According to DFT-r2SCAN, the Ti-Ta-W-Mo compound TiTa2W2Mo4 in C2/m has a calculated band-gap energy of 0.00 eV.
At the r²SCAN+rVV10 level, copper plutonium chloride (CuPuCl6) in C2/m shows a calculated band-gap energy of 0.79 eV.
At the DFT-HSE06 level, hafnium titanium nitride (Hf5TiN6) in C2/m shows a calculated band-gap energy of 0.00 eV.
At the DFT-HSE06 level, ordered Cs0.5K0.5BiO2 in C2 shows a calculated band-gap energy of 3.18 eV.
At the DFT-HSE06 level, bismuth selenide (BiSe2) in C2/m shows a calculated band-gap energy of 0.83 eV.
At the DFT-HSE06 level, cesium rubidium chloride (Cs5RbCl6) in C2/m shows a calculated band-gap energy of 6.25 eV.
According to DFT-HSE06, strontium telluride (SrTe) in P6_3/mmc has a calculated band-gap energy of 2.60 eV. Measurements on SrTe (Fm-3m) find a smallest direct gap of 3.6 eV (optical spectroscopy).
According to DFT-r2SCAN, NaSi2BO6 in C2/c has a calculated band-gap energy of 5.91 eV.
At the DFT-r2SCAN level, lithium vanadium boride (LiV2B6) in P6/mmm shows a calculated band-gap energy of 0.00 eV.
At the DFT-HSE06 level, ordered YCu2Ge0.5Si1.5 in P-4m2 shows a calculated band-gap energy of 0.00 eV.
According to DFT-r2SCAN, ordered BaHf0.5Ti0.5O3 in Fm-3m has a calculated band-gap energy of 2.90 eV. Measurements on BaHf0.5Ti0.5O3 (alloy, amorphous) find an optical gap of 4.6 eV (film, spectroscopic ellipsometry).
At the DFT-HSE06 level, yttrium nickel selenide (Y4NiSe3) in Cmmm shows a calculated band-gap energy of 0.00 eV.
According to DFT-r2SCAN, the Zr-Mn-Fe compound ZrMn6Fe6 in Cm has a calculated band-gap energy of 0.00 eV.
According to DFT-HSE06, KSr2PuO6 in P21/c has a calculated band-gap energy of 3.41 eV.
At the DFT-HSE06 level, Cu4Te5O12Cl4 in P4/n shows a calculated band-gap energy of 3.61 eV.
At the DFT-HSE06 level, Bi2PdZrO6 in C2 shows a calculated band-gap energy of 2.62 eV.
At the DFT-r2SCAN level, the La-Ni-Pd-Ga compound La2NiPd3Ga4 in P-4m2 shows a calculated band-gap energy of 0.00 eV.
At the r²SCAN+rVV10 level, C13H13N3OS in P21 shows a calculated band-gap energy of 2.29 eV.
At the DFT-r2SCAN level, molybdenum copper phosphide (MoCuP2) in P6_3/mmc shows a calculated band-gap energy of 0.00 eV.
According to DFT-HSE06, SrVO3 in I4/mcm has a calculated band-gap energy of 1.47 eV.
According to DFT-HSE06, Na2DyWO4(PO4) in Ibca (remark: 4f levels left out) has a calculated band-gap energy of 6.46 eV.
At the DFT-HSE06 level, iron vanadium selenide (Fe2VSe4) in C2/m shows a calculated band-gap energy of 0.19 eV.
At the DFT-r2SCAN level, the Y-Ni-Au compound Y4Ni3Au in Pmm2 shows a calculated band-gap energy of 0.00 eV.
According to GW (G0W0 from r²SCAN), palladium hafnium fluoride (PdHfF6) in Fm-3m has a calculated band-gap energy of 6.13 eV.
According to DFT-HSE06, Ag2UO2(SeO3)2 in P2_1/c has a calculated band-gap energy of 3.27 eV.
According to DFT-r2SCAN, ordered CaZn2In0.5Al1.5 in P-4m2 has a calculated band-gap energy of 0.00 eV.
At the DFT-HSE06 level, rhenium phosphide (Re2P5) in P-1 shows a calculated band-gap energy of 1.16 eV.
According to DFT-HSE06, C7H17NO2Si in P21 has a calculated band-gap energy of 6.53 eV.
According to DFT-HSE06, Sb2O2(CO3) in Cm has a calculated band-gap energy of 3.61 eV.
According to DFT-HSE06, CsCr(CO3)2 in R-3 has a calculated band-gap energy of 4.66 eV.
According to r²SCAN+U, Mn2Ti3Nb(PO4)6 in R3 has a calculated band-gap energy of 0.66 eV.
At the r²SCAN+rVV10 level, In3Te in Imma shows a calculated band-gap energy of 0.00 eV.